Calculated properties

| formula | space group | case | theory | remark | result | experiment |
|---|---|---|---|---|---|---|
| Co3Fe2Ni3 | P-4m2, tetragonal | under biaxial strain of -1% in the (001) plane | PBE | - | length of lattice vector a 3.524 Å; c-axis lattice parameter 7.073 Å; mass per unit volume 8.784 g cm⁻³; mean distance to the closest neighbouring atom 2.489 Å; shortest Ni nearest-neighbour distance 2.489 Å; longest Ni bond length in the first coordination shell 2.504 Å | - |
| CGePbSn | Pmm2, orthorhombic | - | PBEsol | - | N(E) within ~0.2 eV of E_F 0.343 states/eV per atom; Fermi velocity averaged over the Fermi surface 6.273 10⁵ m/s | - |
| CaCeFe2O6 | R32, rhombohedral | external pressure of 2 GPa | CHGNet 0.3.0 (machine-learned potential) | - | cell volume per atom 11.6 Å3/atom | - |
| MoS4W | P-6m2, hexagonal | - | rev-vdW-DF2 | - | calculated band gap 0.88 eV | MoS4W (alloy, P63/mmc): band gap = 1.4 eV (photoluminescence at ambient conditions) |
| L12 AgPt3 | - | - | PBEsol | doubtful | Fermi velocity averaged over the Fermi surface 4.036 10⁵ m/s | - |
| MgGeN2 | P21/c | - | RPBE | - | calculated min. direct gap 2.136 eV | MgGeN2 (Pna21): band gap = 4.28 eV (film, optical transmittance) |
| TaIrCo2 | P4/mmm | - | PET-OMat-S (machine-learned potential) | - | elastic stiffness c44 187.9 GPa; Voigt-Reuss-Hill Poisson ratio ν_VRH 0.249; speed of sound (longitudinal, polycrystalline) 5.467 km s⁻¹; polycrystalline transverse sound velocity 3.159 km s⁻¹; Debye temperature from elastic constants 442.5 K | - |
| GaSe4Ta | P2/m, monoclinic | under uniaxial strain of -1.5% in the [001] direction | rev-vdW-DF2 | - | cell volume per atom 23.7 Å3/atom | - |
| marcasite-type RuSb2 | Pnnm, orthorhombic | - | LAK | - | calculated band gap 0.28 eV | band gap = 0.29 eV (orthorhombic marcasite-type, single crystal, electrical resistivity) |
| Cu2O2Pb | C2/c, monoclinic | - | LDA | - | conduction-band effective mass 0.38 m₀ | - |
| Ge2La3N3O4 | Immm, orthorhombic | - | PBE | - | orientationally averaged effective hole mass (harmonic average) 1.326 m₀ | - |
| MnSi2 | I4/mcm, tetragonal | - | SevenNet-l3i5 (machine-learned potential) | - | Hill-averaged shear modulus G_H 66.82 GPa; polycrystalline Young's modulus (Hill) 175.9 GPa; elastic stiffness c11 243.6 GPa; elastic stiffness c12 133.6 GPa; elastic stiffness c13 110.2 GPa; elastic stiffness c33 244.4 GPa | - |